First-principles data

MgBe2S3 (space group Cc), Cu incorporated on the Mg sublattice / r2SCAN, against HSE06's band edges / defect's acceptor level, above the valence-band top: 1.65 eV / defect's deepest level, from the nearer band edge: 1.65 eV
Li2Mg2Ag5 (space group P-1), (101) surface / r²SCAN / work function: 3.47 eV
Hf4C3 (space group C2/c) / r²SCAN / net magnetic moment: 0.00 μB/atom
pyrite-type RuS2 (space group Pa-3), (201) surface / r2SCAN+rVV10 / surface energy: 1.95 J/m2
Cu3Ag2 (space group P4/m), (121)-oriented surface / RPBE (remark: relaxed again to a volume 8% larger than its try's) / adsorption energy of H by RPBE: -0.09 eV / adsorption energy of OH by RPBE: 0.22 eV / adsorption energy of H less that of OH by RPBE: -0.31 eV
Ba2MnB6O12 (space group R-3) / r²SCAN / shear modulus: 30 GPa / Young's modulus: 77 GPa
SnS2 (space group Fd-3m), Al on Sn's site / r2SCAN, against HSE06's band edges / defect's donor level, below the conduction-band bottom: 1.24 eV / defect's acceptor level, above the valence-band top: 0.84 eV / defect's deepest level, from the nearer band edge: 0.84 eV / peak of the defect's emission: 0.64 eV / defect's classical barrier to capture: 0.15 eV
rubidium oxalate (space group Pbam) / HSE / computed least direct gap: 4.69 eV
tetragonal lanthanum vanadate (space group I41/amd) / r²SCAN / electronic permittivity by r2SCAN: 3.94
fcc iron (space group Fm-3m), (111)-oriented surface / r²SCAN / adsorption energy of H by r2SCAN: -0.79 eV
La2MoO5 (space group P4/m) / r2SCAN+U / net magnetic moment: 0.00 μB/atom
ordered Mg0.5Cd0.5O (space group P3m1) / r2SCAN, averaged at 300 K, over all directions / mean hole mass: 2.46 mₑ
platinum mononitride (space group F-43m) / r²SCAN / net magnetic moment: 0.00 μB/atom
Pd5Al2Si (space group Pbam), Mg interstitial defect / r²SCAN (remark: with one Al atom pushed out of its site) / voltage for one added Mg atom: -0.66 V / volume that one added Mg atom takes up: 27.1 Å³
NiTeO3 (space group Pnma) / r2SCAN+U / bulk modulus: 114 GPa
Sc2TiPt3 (space group Immm), neutral vacancy on the Pt sublattice / r²SCAN / change of the net moment by a vacancy: 0.00 μB
Sc2Ti3Ge4 (space group Pnma) / r²SCAN / largest atomic moment: 0.64 μB / magnetisation: 0.16 T / size of the spin polarisation at Fermi level: 4 % / lead of parallel spins over the best other order: 10 meV per magnetic atom
ordered AgCd0.125Zn1.875BO4 (space group I-4) / r2SCANh / computed band gap with spin-orbit coupling: 1.77 eV / density: 6.36 g/cm³ / energy above competing phases: 47 meV/atom
PrPd2In (space group P63/mmc) / r²SCAN / volume: 21.6 Å³/atom
Sc4Ti3O12 (space group P-1), (10-4) surface / r²SCAN / ionization energy: 6.65 eV
PbTe2 (space group I4/mcm) / r2SCAN+rVV10 / density: 7.75 g/cm³ / energy above competing phases: 50 meV/atom / cohesive energy: 2.98 eV/atom / states at Fermi level: 0.05 per eV per atom
SrCaCrNbO6 (space group Pc) / r2SCAN+U / computed band gap: 2.71 eV
1T-tantalum(IV) sulfide, (0001)-oriented surface / rev-vdW-DF2 / work function: 5.33 eV; vs experimental value: TaS2 (P-3m1): work function 5.2 eV
SbAsTeSe2 (space group R3m) / r2SCAN+D4 / volume: 27.0 Å³/atom
Cs2TaNiTe4 (space group C2/c), (10-1)-oriented surface / r2SCAN+rVV10 / surface energy: 0.22 J/m2
Ag2CdSiTeSe3 (space group Cm) / r2SCAN+rVV10 / volume: 26.5 Å³/atom
TaFeSi2 (space group Immm), (001)-oriented surface / RPBE / adsorption energy of CO by RPBE: -2.183 eV
AgZn2InS4 (space group I-4), neutral S vacancy / r2SCAN+rVV10 / change of the net moment by a vacancy: 0.00 μB
Ag2HgSiSe4 (space group Pmn21) / r2SCAN+rVV10 / volume: 25.3 Å³/atom
lutetium(III) oxide (space group Pnma) / an estimate of Ce³⁺'s light (r2SCAN+U ΔSCF and a learned potential's force constants) (remark: in a strongly distorted host) / estimated Stokes shift of Ce³⁺: 0.39 eV / estimated width of each of Ce³⁺'s two emission bands at 300 K: 266 meV
Li10SiP2S12 (space group P1) / HSE / computed least direct gap: 3.86 eV / density: 1.85 g/cm³ / energy above competing phases: 34 meV/atom
KAg2PrI6 (space group C2) / HSE (remark: 4f levels left out) / computed least direct gap: 3.31 eV / computed band gap with spin-orbit coupling: 3.07 eV